crystal	space group	functional	result	measured
InP (indium phosphide)	No. 123	r²SCAN	density 5.599 g/cm³; mean distance to the nearest neighbour 2.753 Å; lattice constant a 2.802 Å; lattice constant c 5.506 Å; mean distance from the P site to its 6 nearest neighbours 2.786 Å	InP (cubic -43m, F-43m): density = 4.787 g/cm³
Li4Rh2MgPb	No. 160	GGA-PBEsol	density 6.320 g/cm³; mean distance to the nearest neighbour 2.677 Å; lattice constant a 4.429 Å; lattice constant c 21.58 Å; mean distance from the Mg site to its 8 nearest neighbours 2.695 Å	-
Ca2NbSnO6	No. 25	GGA-PBE	density 4.662 g/cm³; mean distance to the nearest neighbour 2.088 Å; lattice constant a 4.073 Å; lattice constant b 8.132 Å; lattice constant c 4.170 Å; mean distance from the Nb site to its 5 nearest neighbours 2.001 Å	-
hexagonal Gd2O3	P-3m1	LDA	density 8.929 g/cm³; mean distance to the nearest neighbour 2.281 Å; lattice constant a 3.679 Å; lattice constant c 5.751 Å; mean distance from the Gd site to its 7 nearest neighbours 2.371 Å	Gd2O3 (cubic, Ia-3): density = 7.41 g/cm³
CoS (cobalt(II) sulfide)	No. 194	GGA-PBEsol	density 5.298 g/cm³; mean distance to the nearest neighbour 2.098 Å; lattice constant a 3.515 Å; lattice constant c 15.99 Å; mean distance from the Co site to its first shell of neighbours 2.114 Å	CoS (amorphous): density = 5.45 g/cm³
calcite-type scandium borate	No. 167	GGA-PBE	density 3.361 g/cm³; mean distance to the nearest neighbour 1.538 Å; lattice constant a 4.793 Å; lattice constant c 15.47 Å; mean distance from the Sc site to its 6 nearest neighbours 2.143 Å	density = 3.45 g/cm³ (calcite type), a = 4.754, c = 15.277 Å (powder, X-ray diffraction at ambient conditions)
Au3InSn	P2/m	GGA-PBEsol	density 12.91 g/cm³; mean distance to the nearest neighbour 2.766 Å; lattice constant a 5.771 Å; lattice constant b 4.736 Å; lattice constant c 7.761 Å; β of the conventional cell 91.92 °	-
LaScAl2O6	No. 164	GGA-PBE	density 4.575 g/cm³; mean distance to the nearest neighbour 1.947 Å; lattice constant a 3.481 Å; lattice constant c 11.54 Å; mean distance from the Sc site to its 6 nearest neighbours 2.201 Å	-
Ti3P2Te3	No. 189	GGA-PBE	density 6.064 g/cm³; mean distance to the nearest neighbour 2.726 Å; lattice constant a 7.924 Å; lattice constant c 2.963 Å; mean distance from the Te site to its 3 nearest neighbours 2.782 Å	-
FeGa13	No. 12	GGA-PBEsol	density 6.725 g/cm³; mean distance to the nearest neighbour 2.597 Å; lattice constant a 9.916 Å; lattice constant b 7.381 Å; lattice constant c 6.876 Å; β of the conventional cell 109.2 °	-
WSn2	P6222	GGA-PBEsol	density 12.15 g/cm³; mean distance to the nearest neighbour 2.891 Å; lattice constant a 5.176 Å; lattice constant c 7.443 Å; mean distance from the Sn site to its 10 nearest neighbours 2.952 Å	-
Ag6GeCrS8	Pm	GGA-PBEsol	density 5.054 g/cm³; mean distance to the nearest neighbour 2.276 Å; lattice constant a 6.553 Å; lattice constant b 7.672 Å; lattice constant c 6.721 Å; β of the conventional cell 90.83 °	-
MgHg2Zn3Se6	No. 157	LDA	density 6.286 g/cm³; mean distance to the nearest neighbour 2.459 Å; lattice constant a 7.027 Å; lattice constant c 6.767 Å; mean distance from the Hg site to its 4 nearest neighbours 2.598 Å	-
Na4Mg2SeS3	No. 38	r²SCAN	density 2.065 g/cm³; mean distance to the nearest neighbour 2.644 Å	-
PbSi4	No. 119	GGA-PBEsol	density 4.566 g/cm³; mean distance to the nearest neighbour 2.429 Å; lattice constant a 4.014 Å; lattice constant c 28.85 Å; mean distance from the Si site to its 4 nearest neighbours 2.442 Å	-
InScO3	R32	GGA-PBEsol	density 5.649 g/cm³; mean distance to the nearest neighbour 2.096 Å; lattice constant a 5.408 Å; lattice constant c 14.47 Å; mean distance from the Sc site to its 6 nearest neighbours 2.129 Å	-